{"formula": "scheelite-type CaMoO4", "sg": "I41/a", "case": "+3% biaxial strain in the (110) plane", "observed": "unstrained CaMoO4 (I41/a): volume = 12.98 Å³/atom (diffraction)", "xc": "MACE-MPA-0 (machine-learned potential)", "volume per atom [Å³/atom]": 14}
{"formula": "La3ScS4", "sg": "No. 65", "case": "cell parameters taken from La3YS4", "xc": "GGA-PBEsol", "mean density of states in a window of roughly ±0.2 eV centred on E_F [states/eV per atom]": 0.558}
{"formula": "ordered CdS0.6Te0.4", "sg": "No. 119", "case": "uniaxial ε_[001] = -2.25%, ε_⊥ = 0", "xc": "GGA-PBEsol", "lowest ω_opt(Γ) (< 0 if imaginary) [cm^-1]": 24.34}
{"formula": "ordered Sn0.875Ge0.125AsSe", "sg": "No. 3", "case": "P = 3 GPa", "xc": "PET-OMat-S+D3(BJ) (machine-learned potential)", "remark": "without LO-TO splitting", "highest-frequency Γ mode without LO–TO splitting [cm^-1]": 283}
{"formula": "MgTe", "sg": "Fm-3m", "case": "at 2 GPa", "observed": "MgTe (phase not stated) at ambient pressure: zone-centre TO phonon = 235 cm⁻¹ (300 K, Raman spectroscopy)", "xc": "r²SCAN", "remark": "without LO-TO splitting", "highest-frequency Γ mode without LO–TO splitting [cm^-1]": 166}
{"formula": "β-Lu2Si2O7", "case": "(100) biaxial strain, ε = +3%", "observed": "unstrained Lu2Si2O7 (C2/m): volume = 12.51 Å³/atom (293 K, diffraction)", "xc": "GGA-PBEsol", "volume per atom [Å³/atom]": 13}
{"formula": "Sr2Cd4AlInSi2", "sg": "C2", "case": "at 0.5 GPa", "xc": "HISS", "mean density of states in a window of roughly ±0.2 eV centred on E_F [states/eV per atom]": 0.184}
{"formula": "VHf2NbC4", "sg": "No. 65", "xc": "PET-MAD-S 1.6 (machine-learned potential)", "remark": "without LO-TO splitting", "highest-frequency Γ mode without LO–TO splitting [cm^-1]": 748}